Computed values

AuAsS in Pca2₁, -1.5% (001) biaxial strain / HSE06+D3 / a-axis length: 7.915 Å / lattice parameter b: 5.713 Å / unit-cell parameter c: 5.670 Å / ρ: 7.875 g/cm³ / average nearest-neighbor distance: 2.301 Å / shortest As–neighbor distance in the first coordination shell: 2.249 Å
C54 titanium digermanide, +0.5% (010) biaxial strain / r2SCAN / a-axis length: 5.071 Å / lattice parameter b: 8.613 Å / unit-cell parameter c: 8.776 Å / ρ: 6.694 g/cm³ / average nearest-neighbor distance: 2.628 Å / shortest Ge–neighbor distance in the first coordination shell: 2.628 Å [expt.: TiGe2 (Fddd): a = 8.611, b = 5.031, c = 8.789 Å (powder XRD, on the paper's own axes); unstrained TiGe2 (TiSi2 type, Fddd): density 6.69 g/cm³ (X-ray)]
Y₅Sc₃Sb₈ in R-3m / r2SCAN / a-axis length: 8.623 Å / unit-cell parameter c: 21.10 Å / ρ: 5.696 g/cm³ / average nearest-neighbor distance: 3.019 Å
Y₄ZrN₅ in I4/m / r2SCAN / a-axis length: 7.619 Å / unit-cell parameter c: 4.822 Å / ρ: 6.133 g/cm³ / average nearest-neighbor distance: 2.354 Å
BeCdHgSe₃ in Cm / HSE06 / a-axis length: 13.61 Å / lattice parameter b: 4.054 Å / unit-cell parameter c: 5.916 Å / ρ: 6.309 g/cm³ / average nearest-neighbor distance: 2.378 Å / angle β between the conventional lattice vectors a and c: 115.7 deg
WTeO₆ in Cmmm, -1.6% (100) biaxial strain / r2SCAN / a-axis length: 7.353 Å / lattice parameter b: 12.47 Å / unit-cell parameter c: 7.447 Å / ρ: 5.944 g/cm³ / average nearest-neighbor distance: 1.874 Å / shortest O–neighbor distance in the first coordination shell: 1.857 Å
Zr₂Co₂Cu in C2/c / r2SCAN / a-axis length: 8.920 Å / lattice parameter b: 4.901 Å / unit-cell parameter c: 7.316 Å / ρ: 7.911 g/cm³ / average nearest-neighbor distance: 2.418 Å / angle β between the conventional lattice vectors a and c: 107.2 deg
Co₂Se₃ (cobalt(III) selenide) in P2₁/m / r2SCAN / a-axis length: 6.133 Å / lattice parameter b: 3.494 Å / unit-cell parameter c: 8.285 Å / ρ: 6.813 g/cm³ / average nearest-neighbor distance: 2.347 Å / angle β between the conventional lattice vectors a and c: 103.1 deg
Cu₃AsSe₄ in I-42m, +1% (110) biaxial strain / r2SCAN / a-axis length: 5.570 Å / unit-cell parameter c: 11.17 Å / ρ: 5.574 g/cm³ / average nearest-neighbor distance: 2.400 Å / shortest Se–neighbor distance in the first coordination shell: 2.388 Å / longest Se–X distance (X = first-shell neighbor): 2.472 Å [expt.: unstrained Cu3AsSe4 (I-42m): density 5.74 g/cm³ (298 K, pycnometric); unstrained Cu3AsSe4 (tetragonal, sphalerite-like, I-42m): a = 5.57, c = 10.957 Å]
rhombohedral perovskite lanthanum aluminate / PBEsol / a-axis length: 5.353 Å / unit-cell parameter c: 13.04 Å / ρ: 6.583 g/cm³ / average nearest-neighbor distance: 2.016 Å [expt.: a = 3.79 Å (rhombohedrally distorted perovskite, pseudo-cubic cell), density 6.532 g/cm³ (perovskite, from unit-cell volume)]
Sc2O3 in C2/m / PBEsol / a-axis length: 11.81 Å / lattice parameter b: 3.143 Å / unit-cell parameter c: 6.730 Å / ρ: 3.841 g/cm³ / average nearest-neighbor distance: 2.028 Å / angle β between the conventional lattice vectors a and c: 107.4 deg [expt.: Sc2O3 (cubic, Ia-3): density 3860 kg/m³]
NbOBrI₂ in C2/m, under 4 GPa pressure / HSE06+D3 / a-axis length: 13.14 Å / lattice parameter b: 3.793 Å / unit-cell parameter c: 11.54 Å / ρ: 5.732 g/cm³ / average nearest-neighbor distance: 2.338 Å / shortest Nb–neighbor distance in the first coordination shell: 1.902 Å
OsRuRh₈ in P2/m, -1% (100) biaxial strain / r2SCAN / a-axis length: 4.677 Å / lattice parameter b: 2.659 Å / unit-cell parameter c: 10.99 Å / ρ: 13.68 g/cm³ / average nearest-neighbor distance: 2.649 Å / shortest Os–neighbor distance in the first coordination shell: 2.643 Å
Mn₂CoPt₂Pd₃ in Amm2, under 5 GPa pressure / PBEsol / a-axis length: 3.768 Å / lattice parameter b: 7.646 Å / unit-cell parameter c: 7.515 Å / ρ: 13.47 g/cm³ / average nearest-neighbor distance: 2.619 Å / shortest Pd–neighbor distance in the first coordination shell: 2.599 Å
Ta2W5 in C2/m, +1% biaxial strain in the (001) plane / r2SCAN / a-axis length: 9.720 Å / lattice parameter b: 4.574 Å / unit-cell parameter c: 5.268 Å / ρ: 18.26 g/cm³ / average nearest-neighbor distance: 2.756 Å / shortest Ta–neighbor distance in the first coordination shell: 2.775 Å
Cs₂PbZn₂S₄ in C2/m, -0.8% (001) biaxial strain / r2SCAN / a-axis length: 15.83 Å / lattice parameter b: 4.065 Å / unit-cell parameter c: 8.198 Å / ρ: 4.896 g/cm³ / average nearest-neighbor distance: 2.654 Å / shortest Pb–neighbor distance in the first coordination shell: 2.946 Å
Hg2Mg5S4Se3 in R3m / HSE06 / a-axis length: 4.147 Å / unit-cell parameter c: 70.82 Å / ρ: 4.194 g/cm³ / average nearest-neighbor distance: 2.513 Å / shortest S–neighbor distance in the first coordination shell: 2.445 Å / longest S–X distance (X = first-shell neighbor): 2.570 Å
CoNi3Sn2 in P-3m1 / r2SCAN / a-axis length: 4.222 Å / unit-cell parameter c: 5.236 Å / ρ: 9.707 g/cm³ / average nearest-neighbor distance: 2.502 Å / shortest Sn–neighbor distance in the first coordination shell: 2.444 Å / longest Sn–X distance (X = first-shell neighbor): 2.811 Å
K2MgGeS4 in I-42m / PBEsol / a-axis length: 7.633 Å / unit-cell parameter c: 6.377 Å / ρ: 2.711 g/cm³ / average nearest-neighbor distance: 2.508 Å
SrAu₄Bi₄ in I4/m / r2SCAN / a-axis length: 9.898 Å / unit-cell parameter c: 5.067 Å / ρ: 11.45 g/cm³ / average nearest-neighbor distance: 2.873 Å
O₂BrF in Cc / HSE06+D3 / a-axis length: 9.218 Å / lattice parameter b: 5.263 Å / unit-cell parameter c: 6.493 Å / ρ: 3.136 g/cm³ / average nearest-neighbor distance: 1.648 Å / angle β between the conventional lattice vectors a and c: 118.3 deg
WRuCu in I4mm / r2SCAN / a-axis length: 3.136 Å / unit-cell parameter c: 8.399 Å / ρ: 14.01 g/cm³ / average nearest-neighbor distance: 2.617 Å / shortest W–neighbor distance in the first coordination shell: 2.615 Å / longest W–X distance (X = first-shell neighbor): 3.136 Å
TaW₃S₅Se₃ in Cm, +1% (100) biaxial strain / r2SCAN+D3(BJ) / a-axis length: 25.65 Å / lattice parameter b: 3.292 Å / unit-cell parameter c: 5.702 Å / ρ: 7.982 g/cm³ / average nearest-neighbor distance: 2.447 Å / shortest S–neighbor distance in the first coordination shell: 2.407 Å
RbCuMnTe2 in I-4m2, +1.2% uniaxial strain along [001] / HSE06 / a-axis length: 4.402 Å / unit-cell parameter c: 15.62 Å / ρ: 5.039 g/cm³ / average nearest-neighbor distance: 2.966 Å / shortest Mn–neighbor distance in the first coordination shell: 2.745 Å / longest Mn–X distance (X = first-shell neighbor): 3.113 Å
Ga₄Al₂N₅P in Cm / r2SCAN / a-axis length: 12.14 Å / lattice parameter b: 3.273 Å / unit-cell parameter c: 7.769 Å / ρ: 4.834 g/cm³ / average nearest-neighbor distance: 1.961 Å / angle β between the conventional lattice vectors a and c: 105.1 deg
FeB₄ (iron tetraboride) in Pnnm, +1.5% (001) biaxial strain / r2SCAN / a-axis length: 4.582 Å / lattice parameter b: 5.333 Å / unit-cell parameter c: 2.974 Å / ρ: 4.529 g/cm³ / average nearest-neighbor distance: 1.774 Å / shortest B–neighbor distance in the first coordination shell: 1.715 Å [expt.: FeB4 (orthorhombic Pnnm): a = 4.579, b = 5.298, c = 2.999 Å (single crystal X-ray diffraction, on the paper's own axes)]
ordered GeS₀.₅Se₀.₅ in Pmn2₁, -0.8% (010) biaxial strain / r2SCAN+rVV10 / a-axis length: 3.676 Å / lattice parameter b: 10.77 Å / unit-cell parameter c: 4.449 Å / ρ: 4.832 g/cm³ / average nearest-neighbor distance: 2.478 Å / shortest S–neighbor distance in the first coordination shell: 2.427 Å
LaLuO₃ (lanthanum lutetium oxide) in P3m1 / PBEsol / a-axis length: 3.748 Å / unit-cell parameter c: 5.873 Å / ρ: 8.412 g/cm³ / average nearest-neighbor distance: 2.270 Å / shortest O–neighbor distance in the first coordination shell: 2.143 Å / longest O–X distance (X = first-shell neighbor): 3.077 Å
CdInSbTe in R3m / PBEsol / a-axis length: 4.599 Å / unit-cell parameter c: 22.60 Å / ρ: 5.737 g/cm³ / average nearest-neighbor distance: 2.801 Å
ZrSnS₄ in P-4m2, uniaxially strained by -1% along [001] / HSE06 / a-axis length: 7.380 Å / unit-cell parameter c: 10.39 Å / ρ: 3.969 g/cm³ / average nearest-neighbor distance: 2.551 Å / shortest S–neighbor distance in the first coordination shell: 2.540 Å / longest S–X distance (X = first-shell neighbor): 2.613 Å
MgSn₂Sb₂ in Cmc2₁ / PBEsol / a-axis length: 4.689 Å / lattice parameter b: 17.35 Å / unit-cell parameter c: 6.751 Å / ρ: 6.110 g/cm³ / average nearest-neighbor distance: 2.983 Å
TiCoSi in Pnma / r2SCAN / a-axis length: 6.099 Å / lattice parameter b: 3.693 Å / unit-cell parameter c: 6.821 Å / ρ: 5.831 g/cm³ / average nearest-neighbor distance: 2.380 Å / shortest Si–neighbor distance in the first coordination shell: 2.268 Å [expt.: a = 6.1 Å (powder, Guinier X-ray diffraction, on the paper's own axes)]